Calculated properties

crystal	space group	case	method	V/N [Å^3/atom]	observed
Y2C electride	-	-	LAK	24	volume = 22.71 Å³/atom (diffraction)
LiTiPtAl	F-43m	-	DFT-r2SCAN	14	-
BClBrI	P2_1/m	under 2 GPa	HSE06+D3	29	-
WReSSe3	Pmn2_1	-	rVV10	21	-
PdO2	R-3m	-	optPBE-vdW	12	-
Ra2ZnF6	P-3m1	-	DFT-r2SCAN	16	-
NiSi2	Fm-3m	uniaxial [110] strain of +3%	DFT-PBEsol	13	unstrained NiSi2 (Fm-3m): volume = 13.17 Å³/atom (diffraction)
Nb4AsP3	C2	-0.75% biaxial strain in the (001) plane	DFT-r2SCAN	16	-
YTiRu2	P4/mmm	-	DFT (LDA)	16	-
GaBNSb	P3m1	+2.4% biaxial strain in the (0001) plane	DFT-PBEsol	16	-
MnRh2Ga	Fm-3m	-	DFT-PBEsol	13	-
NaNbS3	R-3	-	SOGGA11	25	-